DFT results

DFT-PBE gives CuFeSe2 (space group P-42m, tetragonal) a net magnetic moment μ of 0.0 μB per atom.
DFT-PBEsol predicts that FePt (space group R-3m, rhombohedral) has a net magnetic moment μ of 1.6 μB per atom. Experiment gives FePt (P4/mmm) a saturation moment per atom of 1.7 μB (magnetization).
SCAN gives MnS (space group P6_3/mmc, hexagonal) (-2.4% uniaxial strain along [11-20], other dimensions held) a net magnetic moment μ of 0.0 μB per atom.
DFT-PBEsol gives AlCo2Cu2 (space group Imm2, orthorhombic) (-1.5% uniaxial strain along [100], other dimensions held) a net magnetic moment μ of 0.5 μB per atom.
DFT-PBEsol gives CoFeMnNi5 (space group Pmmm, orthorhombic) a net magnetic moment μ of 1.3 μB per atom.
DFT-PBE gives cubic perovskite CaFeO3 (space group Pm-3m, cubic) a net magnetic moment μ of 0.7 μB per atom.
DFT-PBEsol gives Al4CoPtRh2 (space group Cmmm, orthorhombic) a net magnetic moment μ of 0.0 μB per atom.
rev-vdW-DF2 predicts that S7SeSn3V (space group P3m1, trigonal) has a net magnetic moment μ of 0.1 μB per atom.
PBE+rVV10L predicts that WC-type CV has a net magnetic moment μ of 0.3 μB per atom.
DFT-PBE predicts that La2O6ScTi (space group P4/mmm, tetragonal) (remark: doubtful) has a net magnetic moment μ of 0.0 μB per atom.
AM05 gives CrN4Ru2Ta (space group P3m1, trigonal) (remark: doubtful: differences from other cells or methods may come from unequal k-meshes, smearings or other settings) a net magnetic moment μ of 0.2 μB per atom.
DFT (LDA) gives HfN4V3 (space group Cmmm, orthorhombic) a net magnetic moment μ of 0.0 μB per atom.
DFT-PBE gives InFeO3 (space group Pm-3m) (on the lattice of LaFeO3) a net magnetic moment μ of 0.6 μB per atom.
DFT-PBEsol predicts that AsBiMn2Na2 (space group P4mm, tetragonal) has a net magnetic moment μ of 1.3 μB per atom.
MS2 gives TiSi2 (space group Fm-3m) a net magnetic moment μ of 0.2 μB per atom.
DFT (r2SCAN) gives CuMn3N (space group P-4m2, tetragonal) a net magnetic moment μ of 0.0 μB per atom.
WC predicts that Ba2TiRuO6 (space group P4/mmm) (-0.5% biaxial strain in the (001) plane) (remark: doubtful) has a net magnetic moment μ of 0.0 μB per atom.
DFT-PBEsol gives an atomically thin sheet of NiO a net magnetic moment μ of 0.5 μB per atom.
PBE+U predicts that Bi3MnNbO9 (space group P21) has a net magnetic moment μ of 0.2 μB per atom.
DFT-PBEsol gives NiCoPt2 (space group Cmmm) (+2% biaxial strain in the (010) plane) a net magnetic moment μ of 0.9 μB per atom.
PBE+U predicts that LaMnO6Te (space group Cc, monoclinic) has a net magnetic moment μ of 0.4 μB per atom.
LDA (VWN) predicts that CeCu2Ge2 (space group I4/mmm, tetragonal) has a net magnetic moment μ of 0.1 μB per atom.
PBE+U gives Ba3NiO7Ru (space group I4mm, tetragonal) a net magnetic moment μ of 0.3 μB per atom.
DFT-PBE predicts that FeLaZn (space group Pm, monoclinic) has a net magnetic moment μ of 0.4 μB per atom.
DFT-PBEsol predicts that Co6CuRhTa4 (space group Cm, monoclinic) (-1.6% biaxial strain in the (100) plane) has a net magnetic moment μ of 0.2 μB per atom.
DFT (r2SCAN) gives Au3Ni5 (space group I4/mmm, tetragonal) (-3% biaxial strain in the (110) plane) a net magnetic moment μ of 0.4 μB per atom.
DFT-PBE predicts that Pd6MnO8 (space group Fm-3m) has a net magnetic moment μ of 0.2 μB per atom.
DFT (LDA) predicts that Co3Pd2 (space group R-3m, rhombohedral) (+1.6% biaxial strain in the (001) plane, other dimensions held) has a net magnetic moment μ of 1.2 μB per atom.
DFT-PBEsol predicts that α-Fe has a net magnetic moment μ of 2.1 μB per atom. When it is measured, the saturation moment per atom is 2.22 μB (magnetization).
DFT (LDA) predicts that MnTe2Zn (space group Pnnm, orthorhombic) has a net magnetic moment μ of 0.7 μB per atom.
DFT (r2SCAN) predicts that Bi2Cr2O11Ti2 (space group C2/m, monoclinic) has a net magnetic moment μ of 0.2 μB per atom.
rVV10 predicts that ScVBr6 (space group P-31m) (+2% uniaxial strain along [1-100]) has a net magnetic moment μ of 0.2 μB per atom.